Computed values

CsInSb₂ (space group C2/m) / DFT-HSE06 / computed lowest direct bandgap: 0.55 eV
V3PdC (space group Pm-3m) / DFT-r2SCAN / bulk modulus: 208 GPa
KMn4AsSe3 (space group Amm2) / DFT-HSE06 / computed bandgap energy: 2.44 eV
GaGe₂As (space group R3m) / DFT-HSE06 / computed bandgap energy: 0.94 eV
SrMnOS (space group P6₃mc) / r²SCAN, by a search for non-collinear orders / M_tot (noncollinear): 0.00 μB per formula unit
Ba₆V₂W₂O₁₇ (space group P6₃/mmc) / DFT-r2SCAN / D_calc: 6.23 g/cm3 / energy above the lowest-energy combination of other phases: 6 meV atom⁻¹ / cohesive energy: 6.18 eV atom⁻¹
Er₃O₃BrCl₂ (space group C2/m) / DFT-PBE (remark: 4f levels left out) / computed lowest direct bandgap: 4.73 eV
pyrite-type RuS₂ / DFT-r2SCAN / volume per atom: 14.9 Å3/atom; vs observed: volume = 14.72 Å³/atom (diffraction)
UNpWB₆ (space group P6mm) / DFT-r2SCAN / net magnetic moment μ: 0.00 μB/atom
AgInTe₂ (space group Pmc2₁) / r²SCAN+rVV10 / volume per atom: 33.4 Å3/atom; vs observed: AgInTe2 (I-42d): volume = 33.02 Å³/atom (diffraction)
Sn(SeO₃)₂ (space group P2₁/c) / DFT-PBE / net magnetic moment μ: 0.00 μB/atom
YBC (space group Cmcm) / DFT-PBE / volume per atom: 12.9 Å3/atom
Cs₂HfO₃ (space group Cmcm) / G0W0@r²SCAN (with r²SCAN's spin-orbit coupling added) / computed smallest direct gap from G0W0 with spin-orbit coupling: 6.24 eV / computed energy difference between the lowest direct and fundamental quasiparticle gaps (G₀W₀ including spin–orbit coupling): 0.02 eV
MnCr3N4 (space group P-6m2), no spin / DFT-PBE / D_calc: 6.92 g/cm3 / cohesive energy: 5.07 eV atom⁻¹ / DOS(EF): 0.68 per eV per atom
NdOs₄B₄ (space group P4₂/n) / DFT-PBE (remark: 4f moments left out) / net magnetic moment μ: 0.00 μB/atom
LiBeN (space group P2₁/c) / DFT-r2SCAN / volume per atom: 7.9 Å3/atom; vs observed: volume = 8.58 Å³/atom (diffraction)
WSCl₂ (space group I4̄m2) / r²SCAN+U / D_calc: 3.71 g/cm3 / energy above the lowest-energy combination of other phases: 261 meV atom⁻¹
KPt₆TlB₂ (space group P6/mmm) / DFT-r2SCAN / bulk modulus: 165 GPa
K₂SnSe₃ (space group P1̄) / r²SCAN+rVV10 / volume per atom: 32.5 Å3/atom
NiCrO(AsO₄) (space group C2/c) / DFT-HSE06 / computed lowest direct bandgap: 3.45 eV / D_calc: 4.82 g/cm3
NiF₃ (space group P312) / DFT-HSE06 / computed bandgap energy: 2.88 eV
CuSiB₆ (space group C2/m) / r²SCAN+rVV10 / formation energy from the elements: 0.07 eV atom⁻¹
Pb(OH)₃ (space group R3) / r²SCAN+rVV10 / net magnetic moment μ: 0.00 μB/atom
Li₄Sr₃Si₂N₆ (space group C2/m) / DFT-r2SCAN / volume per atom: 12.2 Å3/atom
Cs₂TlRhF₆ (space group Fm3̄m) / DFT-r2SCAN / D_calc: 5.81 g/cm3 / energy above the lowest-energy combination of other phases: -41 meV atom⁻¹ / cohesive energy: 3.83 eV atom⁻¹
Ra₂AgO₃ (space group P1̄) / DFT-r2SCAN / formation energy from the elements: -1.78 eV atom⁻¹
LuTiSiH (space group P4/nmm) / DFT-r2SCAN / formation energy from the elements: -0.73 eV atom⁻¹
MgPuO₂(OH)₄·2H₂O (space group P1) / r²SCAN+rVV10 / elastic bulk modulus: 73 GPa / modulus of elasticity in shear: 22 GPa / elastic modulus: 61 GPa
CsGeBrCl₂ (space group Cm) / r²SCAN+rVV10 / volume per atom: 32.1 Å3/atom
Ca5Se4I2 (space group P-3m1) / r²SCAN+rVV10 / D_calc: 3.97 g/cm3 / energy above the lowest-energy combination of other phases: 10 meV atom⁻¹ / cohesive energy: 4.45 eV atom⁻¹
CsCu₂NiF₉ (space group Cmmm) / DFT-r2SCAN / formation energy from the elements: -2.08 eV atom⁻¹
LiLaCu₂O₅ (space group P1̄) / DFT-HSE06 / computed bandgap energy: 1.70 eV